{"compound": "Li2Si2O5", "space_group": "Ccc2, No. 37", "method": "r2SCAN", "E_f [eV per atom]": -2.83, "measured": "formation enthalpy -2.948 eV/atom (powder, 298.15 K, hydrofluoric acid solution calorimetry)"}
{"compound": "sulvanite-type Cu3TaS4", "method": "Boltzmann equation in the hybrid HSE06", "proportion of lattice thermal conductivity due to interband phonon tunnelling at 300 K (Boltzmann transport, HSE06) [%]": 2.10, "κL,max/κL,min at 300 K (HSE06, BTE)": 1.00, "smallest eigenvalue of κ_lat (HSE06, phonon BTE, T = 300 K) [W/(m K)]": 4.75, "average fractional linewidth Γ/ω at T = 300 K from the HSE06 phonon BTE [%]": 2.86, "Tr(κph)/3 at 300 K at the HSE06 level [W/(m K)]": 4.75}
{"compound": "K2ZrV2O8", "space_group": "P-3", "method": "r2SCAN+U", "calculated bandgap energy [eV]": 3.89}
{"compound": "Ag2GaAlS4", "space_group": "I-4", "method": "HSE06", "cell volume per atom [A^3/atom]": 21.6}
{"compound": "Ba2LaAgF8", "space_group": "I4/mmm, No. 139", "method": "HSE06", "calculated direct band gap [eV]": 5.61}
{"compound": "Ra3SbO", "space_group": "Pm-3m, No. 221", "method": "r2SCAN+rVV10", "bulk elastic modulus [GPa]": 40}
{"compound": "ordered In0.75Al0.25Bi", "space_group": "P-43m, No. 215", "method": "HSE06", "calculated bandgap energy [eV]": 0.00}
{"compound": "AgBiOTe", "space_group": "P4/nmm, No. 129", "system": "gap: HSE06, wavelength: 633, pitch: 285, height: 316", "method": "an index that was given by hand", "remark": "with an index that was given by hand", "metalens zone efficiency at 633 nm [%]": 9.8, "refractive index n of the film at 633 nm": 3.60, "imaginary part of the film's refractive index at 633 nm": 0.60}